DFT results

PBEsol gives trigonal CSi5 [P3m1] an atomic volume of 17 Å³ per atom. PBE gives trigonal ZnMgSSe [P3m1] an atomic volume of 23 Å³ per atom. AM05 predicts that trigonal Cd2AsCl [P3m1] has an atomic volume of 29 Å³ per atom. LDA predicts that monoclinic Zr2LaNaO6 [Cm] has an atomic volume of 14 Å³ per atom. PBEsol gives rhombohedral Be2CsBO3F2 [R32] an atomic volume of 14 Å³ per atom. When it is measured, the volume is 13.58 Å³/atom (293 K, diffraction). SevenNet-0 (machine-learned potential) predicts that cubic Tl3PBr6 [Fm-3m] has an atomic volume of 36 Å³ per atom. LDA predicts that tetragonal Cu2NI [I-4m2] (under 6 GPa) has an atomic volume of 18 Å³ per atom. PET-OMAD-S (machine-learned potential) gives monoclinic ordered Hf0.5Zr0.5O2 [Pc] (ε_biax = -0.8% in the (001) plane) an atomic volume of 11 Å³ per atom. PBEsol gives rhombohedral MnO [R-3m] (ε_biax = -0.5% in the (0001) plane) an atomic volume of 10 Å³ per atom. Experiment gives unstrained MnO (Fm-3m) a volume of 10.99 Å³/atom (diffraction). PBE+D3(BJ) predicts that InS [R3m] has an atomic volume of 26 Å³ per atom. Experimentally, InS (Pnnm) has a volume of 23.29 Å³/atom (diffraction). MACE-MPA-0 (machine-learned potential) predicts that CoCuIn [P3m1] (-0.5% biaxial strain in the (0001) plane) has an atomic volume of 14 Å³ per atom. PBE gives NiAs-type MoN (under 10 GPa) an atomic volume of 10 Å³ per atom. Measurements on MoN (P63mc) at ambient pressure find a volume of 10.01 Å³/atom (diffraction). MACE-MPA-0 (machine-learned potential) predicts that tetragonal SnHfSi2O8 [I-4m2] (ε_biax = +3% in the (110) plane) has an atomic volume of 11 Å³ per atom. PW91 gives orthorhombic AgCu2Ti3 [Pmmn] an atomic volume of 15 Å³ per atom. GFN1-xTB (tight binding) predicts that rhombohedral ordered CoGe0.25Si0.75 [R3] has an atomic volume of 12 Å³ per atom. r2SCAN predicts that monoclinic ordered Ge1.5Si1.5N4 [Pm] (ε_biax = +1.5% in the (001) plane) has an atomic volume of 12 Å³ per atom.